## CdIn2SnAs4 in I-42m
DFT-PBEsol results
volume: 28 Å³ per atom

## Al$_{4}$NP$_{2}$Sb in P$\bar{4}$m2, #115, biaxial ε$_{∥}$ = -0.8%, (110) plane
DFT-PBEsol results
volume: 19 Å³ per atom

## BeSe in P$\bar{3}$m1, #164
rev-vdW-DF2 results
volume: 18 Å³ per atom

## NbWMo4 in P-1
DFT-HSE06 results
volume: 16 Å³ per atom

## FrPtCl$_{6}$ in R$\bar{3}$m, #166
PET-MAD-S 1.6 (machine-learned potential) results
volume: 29 Å³ per atom

## Cu$_{2}$Ni$_{3}$Sn$_{2}$ in R$\bar{3}$m, #166
r2SCAN+rVV10 results
volume: 14 Å³ per atom

## In$_{2}$Ga$_{5}$Sb$_{7}$ in R3m, #160
DFT-r2SCAN results
volume: 31 Å³ per atom

## half-Heusler LuNiSb in F$\bar{4}$3m, #216
optB86b-vdW results
volume: 20 Å³ per atom
experiment: volume = 20.04 Å³/atom (diffraction)